chalcopyrite magnesium silicon arsenide was studied in Boltzmann equation in r2SCAN, where its relative coherence contribution to the lattice thermal conductivity at 300 K (BTE, r2SCAN) equals 0.60 %, its anisotropy factor κ_lat(max)/κ_lat(min) at T = 300 K from the BTE with the r2SCAN meta-GGA equals 1.02, its lowest principal lattice thermal conductivity at 300 K from the phonon Boltzmann equation with r2SCAN force constants equals 20.94 W/m·K, its ⟨Γ/ω⟩ (phonon BTE, r2SCAN, 300 K) equals 0.53 % and its direction-averaged lattice contribution to the thermal conductivity at 300 K from Boltzmann transport theory at the r2SCAN level equals 21.08 W/m·K.

Within Boltzmann equation in r2SCAN, tetragonal LaVO4 (I41/amd) is found to have a relative coherence contribution to the lattice thermal conductivity at 300 K (BTE, r2SCAN) of 3.59 %, a κ_ph anisotropy (most conductive over least conductive direction) at T = 300 K in r2SCAN of 1.41, a lattice thermal conductivity along the least conductive direction at 300 K (r2SCAN) of 7.08 W/m·K, a mean fractional phonon linewidth ⟨Γ/ω⟩ at T = 300 K from r²SCAN of 1.9 % and a direction-averaged lattice contribution to the thermal conductivity at 300 K from Boltzmann transport theory at the r2SCAN level of 8.04 W/m·K.

Within Boltzmann equation in r2SCAN, trigonal CaTiTeO6 (P312) is found to have a relative coherence contribution to the lattice thermal conductivity at 300 K (BTE, r2SCAN) of 3.10 %, an anisotropy factor κ_lat(max)/κ_lat(min) at T = 300 K from the BTE with the r2SCAN meta-GGA of 1.86, a lowest principal lattice thermal conductivity at 300 K from the phonon Boltzmann equation with r2SCAN force constants of 4.55 W/m·K, a mean fractional phonon linewidth ⟨Γ/ω⟩ at T = 300 K from r²SCAN of 1.7 % and an orientationally averaged κ_lat at 300 K from r2SCAN of 7.16 W/m·K.

Within Boltzmann equation in r2SCAN, grattarolaite (Fe3O3(PO4)) (R3m) is found to have a relative coherence contribution to the lattice thermal conductivity at 300 K (BTE, r2SCAN) of 9.00 % and a ⟨Γ/ω⟩ (phonon BTE, r2SCAN, 300 K) of 2.60 %.

tetragonal Al4SnSb2Te (I-42m) was studied in Boltzmann equation in r2SCAN+rVV10, where its relative coherence contribution to the lattice thermal conductivity at 300 K (BTE, r2SCAN) equals 0.52 %, its anisotropy factor κ_lat(max)/κ_lat(min) at T = 300 K from the BTE with the r2SCAN meta-GGA equals 1.14, its lowest principal lattice thermal conductivity at 300 K from the phonon Boltzmann equation with r2SCAN force constants equals 24.74 W/m·K, its average frequency-normalised phonon broadening at 300 K from r2SCAN including dispersion interactions equals 0.4 % and its direction-averaged lattice contribution to the thermal conductivity at 300 K from Boltzmann transport theory at the r2SCAN level equals 27.04 W/m·K.

Within Boltzmann equation in r2SCAN+rVV10, orthorhombic Cu3NbTe2Se2 (Cmm2) is found to have a relative coherence contribution to the lattice thermal conductivity at 300 K (BTE, r2SCAN) of 0.84 %, an anisotropy factor κ_lat(max)/κ_lat(min) at T = 300 K from the BTE with the r2SCAN meta-GGA of 1.06, a lowest principal lattice thermal conductivity at 300 K from the phonon Boltzmann equation with r2SCAN force constants of 5.19 W/m·K, an average frequency-normalised phonon broadening at 300 K from r2SCAN including dispersion interactions of 1.2 % and a direction-averaged lattice thermal conductivity κ_L at 300 K from dispersion-corrected r2SCAN of 5.37 W/m·K.

rhombohedral ZnAlPSe (R3m) was studied in Boltzmann equation in r2SCAN+rVV10, where its relative coherence contribution to the lattice thermal conductivity at 300 K (BTE, r2SCAN) equals 0.00 %, its anisotropy factor κ_lat(max)/κ_lat(min) at T = 300 K from the BTE with the r2SCAN meta-GGA equals 1.30, its lowest principal lattice thermal conductivity at 300 K from the phonon Boltzmann equation with r2SCAN force constants equals 20.96 W/m·K, its ⟨Γ/ω⟩ (phonon BTE, r2SCAN, 300 K) equals 0.70 % and its direction-averaged lattice contribution to the thermal conductivity at 300 K from Boltzmann transport theory at the r2SCAN level equals 25.13 W/m·K.

trigonal GaGeO3 (P-31m) was studied in Boltzmann equation in r2SCAN, where its relative coherence contribution to the lattice thermal conductivity at 300 K (BTE, r2SCAN) equals 1.58 %, its anisotropy factor κ_lat(max)/κ_lat(min) at T = 300 K from the BTE with the r2SCAN meta-GGA equals 1.49, its lowest principal lattice thermal conductivity at 300 K from the phonon Boltzmann equation with r2SCAN force constants equals 20.09 W/m·K, its mean fractional phonon linewidth ⟨Γ/ω⟩ at T = 300 K from r²SCAN equals 1.3 % and its orientationally averaged κ_lat at 300 K from r2SCAN equals 26.68 W/m·K.

orthorhombic RuSi2 (Cmce) was studied in Boltzmann equation in r2SCAN, where its relative coherence contribution to the lattice thermal conductivity at 300 K (BTE, r2SCAN) equals 2.38 %, its anisotropy factor κ_lat(max)/κ_lat(min) at T = 300 K from the BTE with the r2SCAN meta-GGA equals 1.14, its lowest principal lattice thermal conductivity at 300 K from the phonon Boltzmann equation with r2SCAN force constants equals 18.79 W/m·K, its ⟨Γ/ω⟩ (phonon BTE, r2SCAN, 300 K) equals 0.38 % and its direction-averaged lattice contribution to the thermal conductivity at 300 K from Boltzmann transport theory at the r2SCAN level equals 19.93 W/m·K.

Within Boltzmann equation in r2SCAN, stannite Cu2ZnSiTe4 (I-42m) is found to have a relative coherence contribution to the lattice thermal conductivity at 300 K (BTE, r2SCAN) of 1.38 %, an anisotropy factor κ_lat(max)/κ_lat(min) at T = 300 K from the BTE with the r2SCAN meta-GGA of 1.26, a lowest principal lattice thermal conductivity at 300 K from the phonon Boltzmann equation with r2SCAN force constants of 7.30 W/m·K, a ⟨Γ/ω⟩ (phonon BTE, r2SCAN, 300 K) of 1.02 % and an orientationally averaged κ_lat at 300 K from r2SCAN of 8.56 W/m·K.

Within Boltzmann equation in r2SCAN, monoclinic ordered Ba0.25Sr0.75ZrO3 (Pm) is found to have a relative coherence contribution to the lattice thermal conductivity at 300 K (BTE, r2SCAN) of 26.11 %, an anisotropy factor κ_lat(max)/κ_lat(min) at T = 300 K from the BTE with the r2SCAN meta-GGA of 1.12, a lowest principal lattice thermal conductivity at 300 K from the phonon Boltzmann equation with r2SCAN force constants of 2.51 W/m·K, a mean fractional phonon linewidth ⟨Γ/ω⟩ at T = 300 K from r²SCAN of 3.8 % and an orientationally averaged κ_lat at 300 K from r2SCAN of 2.68 W/m·K.

Within Boltzmann equation in r2SCAN, zinc-blende BePo (F-43m) is found to have a relative coherence contribution to the lattice thermal conductivity at 300 K (BTE, r2SCAN) of 0.26 %, an anisotropy factor κ_lat(max)/κ_lat(min) at T = 300 K from the BTE with the r2SCAN meta-GGA of 1.00, a lowest principal lattice thermal conductivity at 300 K from the phonon Boltzmann equation with r2SCAN force constants of 49.22 W/m·K, a ⟨Γ/ω⟩ (phonon BTE, r2SCAN, 300 K) of 0.61 % and an orientationally averaged κ_lat at 300 K from r2SCAN of 49.2 W/m·K.

Within Boltzmann equation in r2SCAN+rVV10, InSiSe3 (P-31m) is found to have a relative coherence contribution to the lattice thermal conductivity at 300 K (BTE, r2SCAN) of 3.57 %, an anisotropy factor κ_lat(max)/κ_lat(min) at T = 300 K from the BTE with the r2SCAN meta-GGA of 2.80, a κ_lat along the lowest-conductivity axis (T = 300 K, r2SCAN+rVV10) of 1.53 W/m·K, an average frequency-normalised phonon broadening at 300 K from r2SCAN including dispersion interactions of 1.8 % and a direction-averaged lattice contribution to the thermal conductivity at 300 K from Boltzmann transport theory at the r2SCAN level of 3.35 W/m·K.

Within Boltzmann equation in r2SCAN+rVV10, tetragonal Ga2TeSe2 (I4_1md) is found to have a relative coherence contribution to the lattice thermal conductivity at 300 K (BTE, r2SCAN) of 2.00 %, an anisotropy factor κ_lat(max)/κ_lat(min) at T = 300 K from the BTE with the r2SCAN meta-GGA of 1.04, a lowest principal lattice thermal conductivity at 300 K from the phonon Boltzmann equation with r2SCAN force constants of 3.01 W/m·K, a ⟨Γ/ω⟩ (phonon BTE, r2SCAN, 300 K) of 1.10 % and a direction-averaged lattice thermal conductivity κ_L at 300 K from dispersion-corrected r2SCAN of 3.1 W/m·K.

Within Boltzmann equation in r2SCAN+rVV10, olivine-type Ca2SiSe4 is found to have a relative coherence contribution to the lattice thermal conductivity at 300 K (BTE, r2SCAN) of 8.80 %, an anisotropy factor κ_lat(max)/κ_lat(min) at T = 300 K from the BTE with the r2SCAN meta-GGA of 2.03, a lowest principal lattice thermal conductivity at 300 K from the phonon Boltzmann equation with r2SCAN force constants of 1.55 W/m·K, a ⟨Γ/ω⟩ (phonon BTE, r2SCAN, 300 K) of 1.66 % and a direction-averaged lattice contribution to the thermal conductivity at 300 K from Boltzmann transport theory at the r2SCAN level of 2.36 W/m·K.

tetragonal ZnBeGe2N4 (I-4) was studied in Boltzmann equation in r2SCAN, where its relative coherence contribution to the lattice thermal conductivity at 300 K (BTE, r2SCAN) equals 0.20 %, its κ_ph anisotropy (most conductive over least conductive direction) at T = 300 K in r2SCAN equals 1.22, its lattice thermal conductivity along the least conductive direction at 300 K (r2SCAN) equals 47.36 W/m·K, its mean fractional phonon linewidth ⟨Γ/ω⟩ at T = 300 K from r²SCAN equals 0.3 % and its direction-averaged lattice contribution to the thermal conductivity at 300 K from Boltzmann transport theory at the r2SCAN level equals 50.84 W/m·K.

Ca2ScSbO6 (P21/c) was studied in Boltzmann equation in r2SCAN, where its relative coherence contribution to the lattice thermal conductivity at 300 K (BTE, r2SCAN) equals 7.72 %, its anisotropy factor κ_lat(max)/κ_lat(min) at T = 300 K from the BTE with the r2SCAN meta-GGA equals 1.10, its lattice thermal conductivity along the least conductive direction at 300 K (r2SCAN) equals 6.70 W/m·K, its ⟨Γ/ω⟩ (phonon BTE, r2SCAN, 300 K) equals 1.80 % and its direction-averaged lattice contribution to the thermal conductivity at 300 K from Boltzmann transport theory at the r2SCAN level equals 6.96 W/m·K.

tetragonal barium ditelluride (BaTe2) (I4/mcm) was studied in Boltzmann equation in r2SCAN, where its relative coherence contribution to the lattice thermal conductivity at 300 K (BTE, r2SCAN) equals 7.00 %, its anisotropy factor κ_lat(max)/κ_lat(min) at T = 300 K from the BTE with the r2SCAN meta-GGA equals 1.02, its lowest principal lattice thermal conductivity at 300 K from the phonon Boltzmann equation with r2SCAN force constants equals 1.39 W/m·K, its mean fractional phonon linewidth ⟨Γ/ω⟩ at T = 300 K from r²SCAN equals 2.7 % and its orientationally averaged κ_lat at 300 K from r2SCAN equals 1.41 W/m·K.

AlN (F-43m) was studied in Boltzmann equation in r2SCAN, where its relative coherence contribution to the lattice thermal conductivity at 300 K (BTE, r2SCAN) equals 1.00 %, its anisotropy factor κ_lat(max)/κ_lat(min) at T = 300 K from the BTE with the r2SCAN meta-GGA equals 1.00, its lowest principal lattice thermal conductivity at 300 K from the phonon Boltzmann equation with r2SCAN force constants equals 312.83 W/m·K, its ⟨Γ/ω⟩ (phonon BTE, r2SCAN, 300 K) equals 0.20 % and its orientationally averaged κ_lat at 300 K from r2SCAN equals 313.0 W/m·K. In the lab, AlN (P63mc) shows a thermal conductivity of 180 W/(m K) (ceramic, sintered).

Within Boltzmann equation in r2SCAN, kesterite-type copper zinc tin sulphide is found to have a relative coherence contribution to the lattice thermal conductivity at 300 K (BTE, r2SCAN) of 1.45 %, an anisotropy factor κ_lat(max)/κ_lat(min) at T = 300 K from the BTE with the r2SCAN meta-GGA of 1.03, a lowest principal lattice thermal conductivity at 300 K from the phonon Boltzmann equation with r2SCAN force constants of 9.29 W/m·K, a ⟨Γ/ω⟩ (phonon BTE, r2SCAN, 300 K) of 2.09 % and a direction-averaged lattice contribution to the thermal conductivity at 300 K from Boltzmann transport theory at the r2SCAN level of 9.38 W/m·K. When it is measured, the thermal conductivity is 4.72 W/(m K) (300 K).

Within Boltzmann equation in r2SCAN, tetragonal AgZn2InSe4 (I-42m) is found to have a relative coherence contribution to the lattice thermal conductivity at 300 K (BTE, r2SCAN) of 4.36 %, an anisotropy factor κ_lat(max)/κ_lat(min) at T = 300 K from the BTE with the r2SCAN meta-GGA of 1.13, a lowest principal lattice thermal conductivity at 300 K from the phonon Boltzmann equation with r2SCAN force constants of 2.38 W/m·K, a ⟨Γ/ω⟩ (phonon BTE, r2SCAN, 300 K) of 2.58 % and a direction-averaged lattice contribution to the thermal conductivity at 300 K from Boltzmann transport theory at the r2SCAN level of 2.58 W/m·K.

monoclinic Na3BP2 (P2_1/c) was studied in Boltzmann equation in r2SCAN, where its relative coherence contribution to the lattice thermal conductivity at 300 K (BTE, r2SCAN) equals 36.23 %, its anisotropy factor κ_lat(max)/κ_lat(min) at T = 300 K from the BTE with the r2SCAN meta-GGA equals 1.37, its lowest principal lattice thermal conductivity at 300 K from the phonon Boltzmann equation with r2SCAN force constants equals 0.87 W/m·K, its ⟨Γ/ω⟩ (phonon BTE, r2SCAN, 300 K) equals 5.56 % and its direction-averaged lattice contribution to the thermal conductivity at 300 K from Boltzmann transport theory at the r2SCAN level equals 1.00 W/m·K.

Within Boltzmann equation in r2SCAN, orthorhombic Ca3AlAs3 (Pnma) is found to have a relative coherence contribution to the lattice thermal conductivity at 300 K (BTE, r2SCAN) of 9.79 %, an anisotropy factor κ_lat(max)/κ_lat(min) at T = 300 K from the BTE with the r2SCAN meta-GGA of 2.43, a lowest principal lattice thermal conductivity at 300 K from the phonon Boltzmann equation with r2SCAN force constants of 1.52 W/m·K, a ⟨Γ/ω⟩ (phonon BTE, r2SCAN, 300 K) of 1.36 % and an orientationally averaged κ_lat at 300 K from r2SCAN of 2.34 W/m·K.

Ba3ZrF10 (Cmcm) was studied in Boltzmann equation in r2SCAN, where its relative coherence contribution to the lattice thermal conductivity at 300 K (BTE, r2SCAN) equals 49.06 %, its κ_ph anisotropy (most conductive over least conductive direction) at T = 300 K in r2SCAN equals 1.81, its lattice thermal conductivity along the least conductive direction at 300 K (r2SCAN) equals 0.65 W/m·K, its mean fractional phonon linewidth ⟨Γ/ω⟩ at T = 300 K from r²SCAN equals 6.9 % and its direction-averaged lattice contribution to the thermal conductivity at 300 K from Boltzmann transport theory at the r2SCAN level equals 0.89 W/m·K.

Within Boltzmann equation in r2SCAN, orthorhombic Lu2ZrO5 (Cmcm) is found to have a relative coherence contribution to the lattice thermal conductivity at 300 K (BTE, r2SCAN) of 2.36 %, an anisotropy factor κ_lat(max)/κ_lat(min) at T = 300 K from the BTE with the r2SCAN meta-GGA of 1.60, a lowest principal lattice thermal conductivity at 300 K from the phonon Boltzmann equation with r2SCAN force constants of 8.69 W/m·K, a ⟨Γ/ω⟩ (phonon BTE, r2SCAN, 300 K) of 1.69 % and an orientationally averaged κ_lat at 300 K from r2SCAN of 11.8 W/m·K.

tetradymite (Bi2Te2S) (R-3m) was studied in Boltzmann equation in r2SCAN+rVV10, where its relative coherence contribution to the lattice thermal conductivity at 300 K (BTE, r2SCAN) equals 5.29 %, its anisotropy factor κ_lat(max)/κ_lat(min) at T = 300 K from the BTE with the r2SCAN meta-GGA equals 3.54, its κ_lat along the lowest-conductivity axis (T = 300 K, r2SCAN+rVV10) equals 0.765 W/m·K, its average frequency-normalised phonon broadening at 300 K from r2SCAN including dispersion interactions equals 2.9 % and its direction-averaged lattice contribution to the thermal conductivity at 300 K from Boltzmann transport theory at the r2SCAN level equals 2.06 W/m·K.

Within Boltzmann equation in r2SCAN+rVV10, defect chalcopyrite cadmium indium telluride is found to have a relative coherence contribution to the lattice thermal conductivity at 300 K (BTE, r2SCAN) of 1.71 %, an anisotropy factor κ_lat(max)/κ_lat(min) at T = 300 K from the BTE with the r2SCAN meta-GGA of 1.10, a lowest principal lattice thermal conductivity at 300 K from the phonon Boltzmann equation with r2SCAN force constants of 2.57 W/m·K, a ⟨Γ/ω⟩ (phonon BTE, r2SCAN, 300 K) of 1.20 %, a direction-averaged lattice contribution to the thermal conductivity at 300 K from Boltzmann transport theory at the r2SCAN level of 2.66 W/m·K and an average lattice thermal conductivity at 300 K for a grain size of 20 nm (r2SCAN+rVV10) of 0.900 W/m·K. Measurements on CdIn2Te4 (I-4) find a thermal conductivity of 1.2 W/(m K) (300 K).

sulvanite-type copper niobium selenide was studied in Boltzmann equation in r2SCAN, where its relative coherence contribution to the lattice thermal conductivity at 300 K (BTE, r2SCAN) equals 1.00 %, its anisotropy factor κ_lat(max)/κ_lat(min) at T = 300 K from the BTE with the r2SCAN meta-GGA equals 1.00, its lowest principal lattice thermal conductivity at 300 K from the phonon Boltzmann equation with r2SCAN force constants equals 5.63 W/m·K, its ⟨Γ/ω⟩ (phonon BTE, r2SCAN, 300 K) equals 1.60 % and its orientationally averaged κ_lat at 300 K from r2SCAN equals 5.6 W/m·K.

rhombohedral BaHgO2 (R-3m) was studied in Boltzmann equation in r2SCAN, where its relative coherence contribution to the lattice thermal conductivity at 300 K (BTE, r2SCAN) equals 1.64 %, its anisotropy factor κ_lat(max)/κ_lat(min) at T = 300 K from the BTE with the r2SCAN meta-GGA equals 1.67, its lowest principal lattice thermal conductivity at 300 K from the phonon Boltzmann equation with r2SCAN force constants equals 5.93 W/m·K, its ⟨Γ/ω⟩ (phonon BTE, r2SCAN, 300 K) equals 3.51 % and its orientationally averaged κ_lat at 300 K from r2SCAN equals 7.3 W/m·K.

monoclinic Ag2CdSiSe2S2 (C2) was studied in Boltzmann equation in r2SCAN, where its relative coherence contribution to the lattice thermal conductivity at 300 K (BTE, r2SCAN) equals 28.85 %, its κ_ph anisotropy (most conductive over least conductive direction) at T = 300 K in r2SCAN equals 1.27, its lattice thermal conductivity along the least conductive direction at 300 K (r2SCAN) equals 0.40 W/m·K, its mean fractional phonon linewidth ⟨Γ/ω⟩ at T = 300 K from r²SCAN equals 7.8 % and its direction-averaged lattice contribution to the thermal conductivity at 300 K from Boltzmann transport theory at the r2SCAN level equals 0.45 W/m·K.

CuIn3P2Te2 (P-4m2) was studied in Boltzmann equation in r2SCAN, where its relative coherence contribution to the lattice thermal conductivity at 300 K (BTE, r2SCAN) equals 0.41 %, its anisotropy factor κ_lat(max)/κ_lat(min) at T = 300 K from the BTE with the r2SCAN meta-GGA equals 1.66, its lowest principal lattice thermal conductivity at 300 K from the phonon Boltzmann equation with r2SCAN force constants equals 7.83 W/m·K, its ⟨Γ/ω⟩ (phonon BTE, r2SCAN, 300 K) equals 0.73 % and its orientationally averaged κ_lat at 300 K from r2SCAN equals 11.3 W/m·K.

Within Boltzmann equation in r2SCAN+rVV10, rhombohedral BiSb3Te6 (R3m) (remark: relaxed again to a volume 8% larger than its try's) is found to have a relative coherence contribution to the lattice thermal conductivity at 300 K (BTE, r2SCAN) of 15.48 %, a ⟨Γ/ω⟩ (phonon BTE, r2SCAN, 300 K) of 3.28 % and a direction-averaged lattice contribution to the thermal conductivity at 300 K from Boltzmann transport theory at the r2SCAN level of 1.25 W/m·K. Measurements on Bi0.5Sb1.5Te3 (alloy, R-3m) find a thermal conductivity of 0.9 W/(m K) (298 K, lattice part, p-type, excess Te).